Simulation summary

r²SCAN run on La3MnWO6S3 (space group P63/m) finished: volume per atom = 15.4 Å³ per atom
r²SCAN run on NdRh3B2 (space group P6/mmm) finished: volume per atom = 13.4 Å³ per atom; vs observed: volume = 13.33 Å³/atom (diffraction)
r²SCAN run on ZrAu3Zn (space group C2/m) finished: volume per atom = 17.7 Å³ per atom
r²SCAN run on Y3Ir2Si4 (space group C2/m) finished: volume per atom = 18.7 Å³ per atom
r²SCAN run on Ba5Ge2N6 (space group C2/c) finished: volume per atom = 20.2 Å³ per atom
r²SCAN run on Gd4MgIr (space group F-43m) finished: volume per atom = 27.8 Å³ per atom
r²SCAN run on NaGd(SeO4)2 (space group P-1) finished: volume per atom = 13.6 Å³ per atom
r2SCAN+rVV10 run on La2RhSe (space group R-3m) finished: volume per atom = 27.4 Å³ per atom
r²SCAN run on Eu2RhSbO7 (space group Imma) finished: volume per atom = 12.7 Å³ per atom
r²SCAN run on Ca2Ni3RhAs4 (space group P-4m2) finished: volume per atom = 16.6 Å³ per atom
r²SCAN run on Ti4Ni4Si7 (space group I4/mmm) finished: volume per atom = 12.8 Å³ per atom
r2SCAN+U run on Rb2Li2CoO4 (space group P-1) finished: volume per atom = 14.9 Å³ per atom
r²SCAN run on Ru6Ga5Sb (space group Immm) finished: volume per atom = 14.0 Å³ per atom
r²SCAN run on Ca3Au5Ga6 (space group Pmmn) finished: volume per atom = 19.5 Å³ per atom
r2SCAN+U run on AgFeSi2O6 (space group C2/c) finished: volume per atom = 11.1 Å³ per atom
r2SCAN+rVV10 run on AgH4Te (space group C2/m) finished: volume per atom = 15.6 Å³ per atom
r²SCAN run on Cs3NaRe6(CN)6Se8 (space group Pmn21) finished: volume per atom = 23.7 Å³ per atom
r2SCAN+U+rVV10 run on NH4WCl6 (space group C2/c) finished: volume per atom = 17.4 Å³ per atom; vs observed: volume = 17.64 Å³/atom (diffraction)
r²SCAN run on Pd3PtAu2 (space group P4/mmm) finished: volume per atom = 15.8 Å³ per atom
r2SCAN+rVV10 run on K3CaCe2S6 (space group C2/m) finished: volume per atom = 26.9 Å³ per atom
r²SCAN run on Sr2GaGe3 (space group Cm) finished: volume per atom = 25.2 Å³ per atom
r²SCAN run on VFe2Pd5 (space group Pbam) finished: volume per atom = 14.2 Å³ per atom
r2SCAN+rVV10 run on BaIn2P2 (space group P21/c) finished: volume per atom = 27.4 Å³ per atom; vs observed: BaIn2P2 (P21/m): volume = 26.92 Å³/atom (90 K, diffraction)
r2SCAN+rVV10 run on RbCaSb (space group P4/nmm) finished: volume per atom = 40.3 Å³ per atom
r²SCAN run on K4Na2TeO6 (space group P21/c) finished: volume per atom = 15.3 Å³ per atom; vs observed: volume = 15.38 Å³/atom (diffraction)
r2SCAN+rVV10 run on C36H30Cl4O2P2Ti (space group P-1) finished: volume per atom = 11.1 Å³ per atom
r²SCAN run on Nb10Ga6N (space group P-31m) finished: volume per atom = 16.0 Å³ per atom
r²SCAN run on Pt9CuIn2 (space group P4/mmm) finished: volume per atom = 15.6 Å³ per atom
r²SCAN run on KNaTa2O6 (space group P4/mmm) finished: volume per atom = 12.5 Å³ per atom
r²SCAN run on SrSn2 (space group P63mc) finished: volume per atom = 33.9 Å³ per atom
r²SCAN run on AuGaGe (space group P63mc) finished: volume per atom = 20.9 Å³ per atom
r2SCAN+rVV10 run on CdIrCl6 (space group C2) finished: volume per atom = 24.4 Å³ per atom